DFT (PBE) predicts that Cd3SSeTe [Cm] (Cm order with 57% unlike pairs) has a ρ_calc of 5.227 g/cm3, an average nearest-neighbor distance ⟨dNN⟩ of 2.639 Å, a unit-cell parameter a of 7.648 Å, a unit cell dimension b of 13.27 Å, a cell parameter along the c axis of 7.645 Å and an interaxial angle β in the conventional cell of 109.4 deg. SCAN predicts that rhombohedral Ni3Pb2S2 [R-3m, no. 166] (biaxially strained by -1.5% in the (0001) plane) has a total energy per atom referenced to zero strain of 2.741 meV atom⁻¹ and a mean in-plane stress σ∥ (positive = tensile) of -1.577 GPa. SevenNet-0 (machine-learned potential) predicts that CuZnO2 [P3m1] (+3.38% shear strain between [1-100] and [0001]) has a total energy per atom referenced to zero strain of 0.937 meV atom⁻¹ and a shear stress σs of 0.747 GPa. DFT (PBE) predicts that WTi3CN3 [P3m1] has a volume per atom of 10.2 Å³ per atom. DFT (r2SCAN) predicts that orthorhombic ordered SrZr0.25Ti0.75O3 [Pmmm, no. 47] (at a pressure of 2 GPa) has a harmonic mean of the directional hole effective masses of 1.309 mₑ. DFT-LDA predicts that orthorhombic RuCuGa4 [Pmmm, no. 47] ((001) in-plane biaxial strain of +1.5%, no out-of-plane cell relaxation) has an average nearest-neighbor distance ⟨dNN⟩ of 2.533 Å, a minimum distance from Cu to its nearest neighbors of 2.535 Å and a distance from Cu to its farthest first-shell neighbor of 2.566 Å. WC predicts that tetragonal molybdenum monoarsenide (MoAs) [I41md, no. 109] has a density of states within about 0.2 eV of the Fermi energy of 0.704 states/eV per atom and an average vF of 3.423 10⁵ m/s. vdW-DF-C09 predicts that rhombohedral Zr4WC5 [R-3m, no. 166] (biaxially strained by +1% in the (0001) plane) has a volume per atom of 12.4 Å³ per atom. MACE-MPA-0 (machine-learned potential) predicts that CuPt-ordered In0.5Ga0.5Sb has an enthalpy of formation of -0.13 eV/atom. r²SCAN+D3(BJ) predicts that hexagonal ordered MoSe1.5Te0.5 [P-6m2, no. 187] (P3m1-ordered, unlike-pair fraction 15%) has an energy relative to the P3m1 ordering with 6% unlike pairs of 1.184 meV atom⁻¹. DFT (PBEsol) gives tetragonal ordered Hf0.25Ti0.25Zr0.5O2 [P-42m, no. 111] (-1.5% uniaxial deformation along [001]) a volume per atom of 10.6 Å³ per atom. In the lab, unstrained Ni (Fm-3m) shows a volume of 10.94 Å³/atom (diffraction). CHGNet 0.3.0 (machine-learned potential) gives fcc nickel (biaxially strained by +0.8% in the (111) plane) a volume per atom of 10.9 Å³ per atom. vdW-DF-cx predicts that layered lithium cobalt oxide [R-3m, no. 166] (+0.5% uniaxial deformation along [0001]) has a computed direct gap Eg,dir of 0.928 eV. DFT (PBE) gives tetragonal Ca2CuSbO4 [P4/mmm, no. 123] (at a pressure of 15 GPa) a unit-cell parameter a of 4.069 Å, a cell parameter along the c axis of 5.893 Å, a ρ_calc of 5.606 g/cm3, an average nearest-neighbor distance ⟨dNN⟩ of 2.137 Å, a minimum distance from Sb to its nearest neighbors of 2.035 Å and a distance from Sb to its farthest first-shell neighbor of 2.035 Å. DFT (PBE) predicts that VNi3Si8 [Cmmm] has an enthalpy of formation of -0.23 eV/atom. DFT (PBEsol) gives CdAs2 [I4122] a volume per atom of 24.5 Å³ per atom. Measurements on LaAlO3 (R-3c) find a band gap of 5.6 eV (single crystal, optical measurement). HSEsol gives trigonal lanthanum aluminate (LaAlO3) [P3m1, no. 156] a computed direct gap Eg,dir of 3.922 eV. HSE06@PBE predicts that monoclinic CdMg5Te6 [C2, no. 5] (+1% uniaxial deformation along [010]) has a computed direct gap Eg,dir of 1.803 eV. DFT (PBE) gives trigonal Hf5NbN6 [P-3m1, no. 164] an enthalpy of formation of -1.63 eV/atom. DFT (PBEsol) gives hexagonal Mn6RuPd [P-6m2, no. 187] (biaxially strained by +0.75% in the (0001) plane) an out-of-plane strain normal to (0001) of -0.497 %. In experiments on unstrained AgBr (Fm-3m), the band gap is 2.5 eV (powder, UV-vis diffuse reflectance). PW91 gives rock-salt silver bromide (biaxially strained by +0.5% in the (111) plane) a computed energy gap of 0.67 eV. DFT (PBE) gives Heusler Rh2CuSn [Fm-3m, no. 225] an enthalpy of formation of -0.33 eV/atom. HSE06@PBE predicts that tetragonal ZnSnO2 [P4mm, no. 99] (at a pressure of 2 GPa) has a computed direct gap Eg,dir of 2.164 eV. In the lab, YAl2 (Fd-3m) shows a Debye temperature of 473 K (MgCu2 type, calorimetric, specific heat). DFT (PBE) gives cubic Laves phase yttrium dialuminide a Poisson's ratio (Voigt–Reuss–Hill average) of 0.201, a longitudinal sound velocity vl (polycrystalline) of 6.407 km/s, a transverse wave speed cT in a polycrystalline solid of 3.920 km/s and a Debye characteristic temperature from elastic data of 472.1 K. MACE-MPA-0 (machine-learned potential) gives orthorhombic Na3Cu3P2 [Pmmm, no. 47] a volume per atom of 23.0 Å³ per atom. DFT-LDA gives trigonal ordered Mg0.5Zn0.5S0.5Se0.5 [P3m1, no. 156] a unit-cell parameter a of 3.938 Å, a cell parameter along the c axis of 13.01 Å, a ρ_calc of 3.816 g/cm3 and an average nearest-neighbor distance ⟨dNN⟩ of 2.377 Å. PET-OMat-S (machine-learned potential) gives tetragonal Fe2Co3Ni3 [P-4m2, no. 115] (+4.5% shear deformation between [110] and [001]) a total energy per atom referenced to zero strain of 9.621 meV atom⁻¹ and a shear stress σs of 6.228 GPa. PBE+D3(BJ) gives trigonal ordered InSe0.75S0.25 [P3m1, no. 156] a unit-cell parameter a of 3.983 Å, a cell parameter along the c axis of 16.56 Å, a ρ_calc of 5.317 g/cm3, an average nearest-neighbor distance ⟨dNN⟩ of 2.623 Å, a minimum distance from Se to its nearest neighbors of 2.644 Å and a distance from Se to its farthest first-shell neighbor of 2.647 Å. SevenNet-l3i5 (machine-learned potential) gives Pb3SnTi2O9 [P-3m1] a Hill shear modulus of 73.77 GPa, a VRH-averaged elastic modulus E of 183.9 GPa, a c11 of 238.8 GPa, a c12 of 85.56 GPa, a c13 of 65.11 GPa and a c33 of 191.0 GPa. PET-OMAD-S+D3(BJ) (machine-learned potential) predicts that demicheleite-(I) (BiSI) [Pnma] (+1.5% uniaxial strain along [010]) has a total energy per atom referenced to zero strain of 0.621 meV atom⁻¹ and a uniaxial stress (+ tensile, − compressive) of 0.485 GPa. Experimentally, Sn3N4 (γ, spinel, Fd-3m) has a band gap of 1.55 eV. PBE0 predicts that trigonal tin nitride (Sn3N4) [P31c, no. 159] has a computed direct gap Eg,dir of 2.252 eV. Experimentally, Fe2CrO4 (spinel, Fd-3m) has a saturation moment per atom of 0.29 μB (approximate). vdW-DF-cx predicts that orthorhombic chromium ferrite (Fe2CrO4) [Imma, no. 74] has a magnetic moment per atom of 0.34 Bohr magnetons per atom.